Calculated properties

formula & space group & system & method & remark & result & lab value \\
\hline
tetragonal Ru2NiPdP2 & P-4m2 & - & SevenNet-0 (machine-learned potential) & - & atomic volume 14.1 A^3/atom & - \\
triclinic MoN2F4 & P-1 & +1.6% strain applied along the [100] axis & rVV10 & - & largest local magnetic moment (spin contribution) 1.196 μ_B; strain energy 1.595 meV atom⁻¹; uniaxial stress (+ tensile, − compressive) 2.004 GPa & - \\
rhombohedral Sn2Si3C4Ge & R3m & - & DFT-r2SCAN & - & electronic density of states near the Fermi level (within about 0.2 eV) 0.095 states/eV per atom & - \\
hexagonal YCu2Al3 & P6/mmm & [0001]–[11-20] shear strain: +4.5% & WC & - & electronic density of states near the Fermi level (within about 0.2 eV) 0.273 states/eV per atom & - \\
Mn2RuSi & F-43m & - & DFT-r2SCAN & doubtful: the run may have ended in a false, metastable or unconverged electronic or spin state & a-axis lattice constant 5.968 angstrom; calculated density 7.469 g/cm3; average nearest-neighbour interatomic distance 2.584 angstrom & a = 5.826 Å \\
orthorhombic TaNbV & Imma & - & PET-OMAD-S (machine-learned potential) & - & transverse sound velocity vt of the polycrystalline aggregate 1.868 km/s; θD^el 248.2 K & - \\
monoclinic TeCl3 & Cm & under 2 GPa pressure & r2SCAN+D3(BJ) & - & atomic volume 26.5 A^3/atom & - \\
CaScAu2Ga2 & P-3m1 & at 4 GPa & DFT-r2SCAN & - & electronic density of states near the Fermi level (within about 0.2 eV) 0.359 states/eV per atom & - \\